Computed values

We ran HSE06 on Cl7TlY2 in #148 and found that its atomic volume is 31.7 Å³ per atom. We ran r2SCAN on CuMn2Ni2 in #107 and found that its atomic volume is 12.2 Å³ per atom. When Lu4Zn15 in #47 is calculated with r2SCAN, the atomic volume is 17.0 Å³ per atom. We ran r2SCAN on GeIn7IrO8 in #216 and found that its atomic volume is 15.4 Å³ per atom. We ran PBE on Ag3Ir2LiO6 in #12 and found that its atomic volume is 13.1 Å³ per atom. Measurements on Ag3Ir2LiO6 (C2/m) find a volume of 12.60 Å³/atom (298 K, diffraction). When ordered Mg0.5Zn1.5IrPt in #123 is calculated with r2SCAN, the atomic volume is 14.1 Å³ per atom. We ran r2SCAN+rVV10 on AgI2LaS in #166 and found that its atomic volume is 34.3 Å³ per atom. We ran rev-vdW-DF2 on PaMoBe4 in P-6m2 and found that its atomic volume is 12.5 Å³ per atom. When AlLiO6V4 in #12 is calculated with r2SCAN+U, the atomic volume is 9.4 Å³ per atom. We ran r2SCAN+rVV10 on Ba4CdZnP4 in Cm and found that its atomic volume is 29.8 Å³ per atom. We ran r2SCAN+D3 on trisodium vanadate (Na3VO4) in #121 and found that its atomic volume is 14.5 Å³ per atom. When EuPb3 in #221 is calculated with PBE, the atomic volume is 30.7 Å³ per atom. Experimentally, it has a volume of 29.74 Å³/atom (diffraction). We ran r2SCAN on KNbO2 in #166 and found that its atomic volume is 12.7 Å³ per atom. When Al2Ga3Li2Mn5 in #123 is calculated with r2SCAN, the atomic volume is 14.3 Å³ per atom. When IrO4V in #30 is calculated with r2SCAN, the atomic volume is 10.1 Å³ per atom. When AgBr4Fe in #82 is calculated with r2SCAN+rVV10, the atomic volume is 30.4 Å³ per atom. We ran PBE on ScNb3O6 in R-3 and found that its atomic volume is 13.8 Å³ per atom. When H6Mg2Ru in #225 is calculated with PBE, the atomic volume is 8.1 Å³ per atom. We ran r2SCAN on CNiSi2Ta3 in #227 (spin-restricted) and found that its atomic volume is 13.2 Å³ per atom. We ran r2SCAN on ordered Hf0.5Zr0.5Al2 in #164 and found that its atomic volume is 17.3 Å³ per atom. When Cl6O2Se2 in #2 is calculated with r2SCAN+D4, the atomic volume is 25.6 Å³ per atom. When BeO2Yb in #14 is calculated with r2SCAN, the atomic volume is 11.4 Å³ per atom. We ran PBE on VW8Zr in #166 and found that its atomic volume is 16.3 Å³ per atom. When Ag2I4Te in #136 is calculated with r2SCAN, the atomic volume is 42.8 Å³ per atom. We ran r2SCAN on MgO4SiV in #62 and found that its atomic volume is 10.6 Å³ per atom. When BaIn2P2 in #11 is calculated with r2SCAN, the atomic volume is 27.8 Å³ per atom. Experiment gives it a volume of 26.92 Å³/atom (90 K, diffraction). We ran r2SCAN on AlMn3 in #4 and found that its atomic volume is 14.2 Å³ per atom. We ran r2SCAN on CrLi4N3 in #12 and found that its atomic volume is 9.9 Å³ per atom. When Rb3NiO2 in P42/mnm is calculated with r2SCAN, the atomic volume is 24.0 Å³ per atom. We ran r2SCAN on LuMnRu2 in #225 and found that its atomic volume is 15.8 Å³ per atom. When PdF2 in P21/c is calculated with r2SCAN, the atomic volume is 12.9 Å³ per atom. As measured, PdF2 (P42/mnm) has a volume of 13.64 Å³/atom (diffraction). We ran r2SCAN+D4 on Bi2Sb4Se3Te6 in #164 and found that its atomic volume is 31.7 Å³ per atom.